r2SCAN run on ZrTiC (space group Imma, no. 74) finished: net magnetic moment = 0.00 μB/atom
r²SCAN+rVV10 run on Pb2Bi2Se5 (space group P-3m1) finished: net magnetic moment = 0.00 μB/atom
r2SCAN run on Ag2ZnAlF7 weberite finished: net magnetic moment = 0.00 μB/atom
r2SCAN run on V4AlGeC2 (space group P-6m2, no. 187) finished: net magnetic moment = 0.00 μB/atom
r²SCAN+rVV10 run on V2P (space group Pnma) finished: net magnetic moment = 0.00 μB/atom
r2SCAN run on Gd2MgPtO6 (space group P21/c, no. 14) finished: net magnetic moment = 0.00 μB/atom
r²SCAN+rVV10 run on La4AgO7 (space group C2/m) finished: net magnetic moment = 0.00 μB/atom
r2SCAN run on CeSi (space group Pnma) (remark: the magnetic order is undecided) finished: net magnetic moment = 0.73 μB/atom; vs measured: saturation moment per atom = 0.875 μB (orthorhombic FeB-type, single crystal)
r²SCANh run on Ga24Ge5O46(CO2) (space group P2/m, no. 10) finished: net magnetic moment = 0.00 μB/atom
r²SCAN+D4 run on diniobium carbide (space group P-3m1, no. 164) finished: net magnetic moment = 0.00 μB/atom
PBEsol run on Co7Ni2 (space group P-31m, no. 162) finished: net magnetic moment = 1.39 μB/atom
r²SCAN+rVV10 run on half-Heusler LuPdBi finished: net magnetic moment = 0.00 μB/atom
r2SCAN run on YZnAsO (space group P4/nmm, no. 129) finished: net magnetic moment = 0.00 μB/atom
r2SCAN run on Ac4AsTe3 (space group Cmmm, no. 65) finished: net magnetic moment = 0.00 μB/atom
r2SCAN run on Sr2AgO3 (space group Immm, no. 71) finished: net magnetic moment = 0.00 μB/atom
r²SCAN+rVV10 run on Rb2PbO2 (space group P-1, no. 2) finished: net magnetic moment = 0.00 μB/atom